[r2SCAN+rVV10] Ag3Cr2P2S10 in Cm: volume = 20.7 Å³ per atom
[G₀W₀@r2SCAN, before the exciton] LiPO3 (lithium metaphosphate) in C2/c: theoretical band gap by G0W0, before the exciton = 9.94 eV
[HSEsol] BiCuTeBr2 in P3m1: volume = 30.1 Å³ per atom
[G0W0 with the Wannier-Mott model (from r2SCAN)] Ba3SiO3 in I-42m: energy of the lowest direct exciton by G0W0 and the Bethe-Salpeter equation = 1.40 eV
[r2SCAN+rVV10] thallium tin sulfide Tl2SnS3 in C2/m: volume = 27.1 Å³ per atom; vs measured: volume = 27.15 Å³/atom (diffraction)
[r2SCAN+rVV10] Cs4CrSiP4 in C2/m: formation energy = -0.57 eV per atom
[PBE force theorem, mean field] lithium copper iron selenide LiCuFe2Se4 in Pc, transition: Curie: mean-field Curie temperature by the force theorem = 1499 K
[DFT-r2SCAN] manganese cobalt boride MnCoB in P-62m: magnetic moment = 1.35 μB per atom
[DFT-PBEsol] barium niobium oxide Ba3Nb4O12 in P4/mmm: magnetic moment = 0.00 μB per atom
[r2SCAN+U] lanthanum cobalt iron oxide La2CoFeO6 in C2/m: volume = 11.9 Å³ per atom
[DFT-r2SCAN] yttrium osmium germanide YOs2Ge2 in I4/mmm: density = 11.51 g/cm³, energy above competing phases = 23 meV/atom, cohesive energy = 6.06 eV/atom, states at Fermi level = 0.56 per eV per atom
[DFT-PBE] BaGa2SiS6 in P1: magnetic moment = 0.00 μB per atom
[DFT-PBE] USi (uranium monosilicide) in Pnma: formation energy = -0.22 eV per atom; vs measured: formation enthalpy = -80.3 kJ/mol (orthorhombic)
[r2SCAN+rVV10] Ag2HgS2 in C2/c: formation energy = -0.10 eV per atom
[DFT-r2SCAN] Sr2MgWO6 (strontium magnesium tungstate) in I4/m: theoretical least direct gap = 3.47 eV; vs measured: optical gap = 3.6 eV (at room temperature, from the onset of optical absorption)
[DFT-r2SCAN] B2AsP in I-42d: formation energy = -0.29 eV per atom